compound	space group	system	theory	remark	result	experiment
Ga2BP3	I-4m2, no. 119	-	PET-OMat-S (machine-learned potential)	-	E_form -0.23 eV/atom	-
Ge3Sn3C2	Pmm2	-	DFT (PBEsol)	-	density of electronic states g(E) within roughly 0.2 eV on either side of the Fermi level 0.233 states/eV per atom	-
In4Al2As3Sb3	P3m1, no. 156	lattice fixed to that of In4Ga2As3Sb3	DFT (r2SCAN)	without LO-TO splitting	highest optical phonon frequency at Γ 344 cm-1	-
YC	R-3m, no. 166	lattice fixed to that of YB	hybrid DFT (HSE06)	-	calculated electronic band gap 0.00 eV	-
Sn5PbTe6	P-31m, no. 162	-	PET-OMat-S (machine-learned potential)	-	Voigt–Reuss–Hill shear modulus 17.51 GPa; Young's modulus E in the Hill approximation 45.11 GPa; highest zone-center phonon frequency of the computed cell 121.1 cm-1; enthalpy of mixing ΔH_mix from the P63/mmc end members PbTe and SnTe 1.488 meV per atom; νH 0.288; longitudinal wave velocity of the polycrystalline aggregate 3.034 km s⁻¹	-
Bi4Te4I3Cl	Cm, no. 8	-	r2SCAN+D3(BJ)	-	directionally averaged hole effective mass (harmonic mean) 0.790 m₀	-
CuYTe2	I-42d, no. 122	-	DFT (r2SCAN)	-	calculated electronic band gap 1.34 eV	CuYTe2 (low-temperature trigonal, P-3m1): band gap = 0.6 eV (ceramic)
Ba2SrNAs	P4/mmm	-	PET-MAD-S 1.6+D3(BJ) (machine-learned potential)	-	C44 30.11 GPa; νH 0.231; longitudinal wave velocity of the polycrystalline aggregate 4.121 km s⁻¹; S-wave velocity of the polycrystalline material 2.436 km s⁻¹; ΘD (elastic) 261.2 K	-
CdAlPSe	R3m, no. 160	lattice fixed to that of ZnAlPSe	LAK	-	calculated electronic band gap 2.49 eV	-
LaTaO4	Cmc21	+3% biaxial strain in the (100) plane, other dimensions held	hybrid DFT (HSE06)	-	frequency of the lowest Γ-point optical mode (negative values denote imaginary frequencies) 58.88 cm-1	-
LuSi	Cmcm, no. 63	-	SevenNet-0 (machine-learned potential)	-	volume 20.2 Å3/atom	-
Hg3Te2F2	I2_13, no. 199	-	hybrid DFT (HSE06)	-	calculated direct band gap 2.189 eV	-
rock-salt MgSe	Fm-3m, no. 225	under an applied pressure of 4.5 GPa	DFT (r2SCAN)	-	cell parameter a 5.357 angstrom; theoretical density 4.463 g cm⁻³; average nearest-neighbor distance 2.678 angstrom; minimum first-shell distance around Se 2.678 angstrom; largest Se–ligand distance in the first coordination shell 2.678 angstrom; relative volume change -5.769 %	MgSe (rock salt, Fm-3m) at ambient pressure: density = 4.2 g/cm³; MgSe (rock-salt, Fm-3m) at ambient pressure: a = 5.45 Å (298 K)
LaOsSi3	I4mm, no. 107	lattice fixed to that of LaFeSi3	DFT (PBEsol)	-	frequency of the lowest Γ-point optical mode (negative values denote imaginary frequencies) 131.4 cm-1	-
CsPbBr3	Cmcm	+3.6% biaxial strain in the (010) plane	HISS+SOC	-	calculated electronic band gap 2.80 eV	-
Al2TeSe4	I4/m	-	DFT (PBEsol)	-	ΘD (elastic) 241.6 K	-
L12 Ni3Co	Pm-3m	-	r2SCAN+rVV10	-	net spin moment 1.05 μB/atom	Ni3Co (Fm-3m): saturation moment per atom = 0.9 μB (extrapolated to 0 K and infinite field, magnetic induction)
Ti3NiN	Cmcm	-	PET-OMat-S (machine-learned potential)	-	bulk elastic modulus 168 GPa	-
Ca4N2HI	R-3m, no. 166	-	DFT (PBEsol)	-	frequency of the lowest Γ-point optical mode (negative values denote imaginary frequencies) 64.96 cm-1; average ε∞ 5.724; long-wavelength refractive index n∞ averaged over polarisation directions 2.392; refractive index difference ne − no -0.011	-
TaAsO5	P4/nmm	-3.6% uniaxial strain along [110]	DFT (r2SCAN)	-	static dielectric constant 13.4	-
CuSO4	I-4	-	vdW-DF-cx+U	-	net spin moment 0.17 μB/atom	-
Ag2Al2SSe3	C2, no. 5	uniaxial strain ∥ [100]: +1.2%	DFT (r2SCAN)	without LO-TO splitting	highest optical phonon frequency at Γ 415 cm-1	-
Ag3AlGa2O6	C2/m	+2% uniaxial strain along [001]	GW (G0W0@PBEsol)	-	calculated electronic band gap 2.03 eV	-
LaCoZn	P-6m2, no. 187	lattice fixed to that of LaIrZn	TM	-	density of electronic states g(E) within roughly 0.2 eV on either side of the Fermi level 1.072 states/eV per atom; avg. Fermi velocity vF 2.636 10⁵ m/s; spin polarization near EF -23.37 %; largest atomic spin magnetic moment 0.935 Bohr magnetons	-
Na2MnSnCl6	R3	-	DFT (PBEsol)	-	ΘD (elastic) 219.9 K	-
LaY3Se8	Cm, no. 8	-	DFT (PBEsol)	-	directionally averaged hole effective mass (harmonic mean) 0.919 m₀; Voigt–Reuss–Hill shear modulus 19.92 GPa; Young's modulus E in the Hill approximation 53.94 GPa; highest zone-center phonon frequency of the computed cell 272.7 cm-1; νH 0.354; longitudinal wave velocity of the polycrystalline aggregate 4.036 km s⁻¹	-
TiMo2GaC2	P6_3/mmc, no. 194	lattice fixed to that of TiMo2AlC2	DFT (r2SCAN)	-	ρ(300 K) 54.9 μΩ-cm	-
Ra2AsI	R-3m, no. 166	-	r2SCAN+D3(BJ)	-	volume 45.3 Å3/atom	-
Fe5Al4Si	P4/mmm	+3% biaxial strain in the (110) plane, other dimensions held	hybrid DFT (HSE06)	doubtful: the cell isn't fully relaxed	calculated electronic band gap 0.00 eV	-
SrYNO	P4/mmm	-	TM	-	E_form -2.18 eV/atom	-
YAgSn	F-43m, no. 216	-	hybrid DFT (HSE06)	-	frequency of the lowest Γ-point optical mode (negative values denote imaginary frequencies) 139.7 cm-1	-
RbKSb2S4	C2, no. 5	ε_biax = -0.8% in the (001) plane	hybrid DFT (HSE06)	-	calculated direct band gap 2.484 eV; elastic strain energy 0.360 meV per atom; ⟨σ∥⟩ (tension positive) -0.224 GPa	-